Simulation summary

At the PBEsol level, Fe3Al2Si3 (P-1) shows a volume per atom of 11.9 A^3/atom. Experiment gives it a volume of 12.54 Å³/atom (293 K, diffraction).
According to RPBE+D3, rock-salt LiBr (Fm-3m) has a volume per atom of 20.8 A^3/atom. In the lab, it shows a volume of 20.81 Å³/atom (diffraction).
At the PBEsol level, NiZnSn2 (P-3m1) shows a volume per atom of 18.7 A^3/atom.
At the PBEsol level, TiNiSi4 (R-3m) shows a volume per atom of 14.4 A^3/atom.
According to PBE, ZrGa3 (I4/mmm) has a volume per atom of 17.6 A^3/atom. As measured, it has a volume of 17.21 Å³/atom (diffraction).
According to PBEsol, ordered AlAs0.4Sb0.6 (I-4m2) has a volume per atom of 26.7 A^3/atom.
According to PET-OMat-S (machine-learned potential), Pb3CdTe4 (C2/m) has a volume per atom of 33.7 A^3/atom.
At the PET-OMAD-S (machine-learned potential) level, ordered Cd0.8Zn0.2Se0.2S0.8 (Cm) shows a volume per atom of 24.1 A^3/atom.
According to MACE-MPA-0+D3(BJ) (machine-learned potential), Al6As3SbP2 (Cm) has a volume per atom of 22.6 A^3/atom.
At the PBEsol level, rhombohedral Sb (R-3m) shows a volume per atom of 29.6 A^3/atom. As measured, Sb (R-3m) has a volume of 29.99 Å³/atom (78 K, diffraction).
At the LDA level, ZrTiN (Pmn21) shows a volume per atom of 13.6 A^3/atom.
At the PBE+D3(BJ) level, InGa5Te5Se (Cm) shows a volume per atom of 29.6 A^3/atom.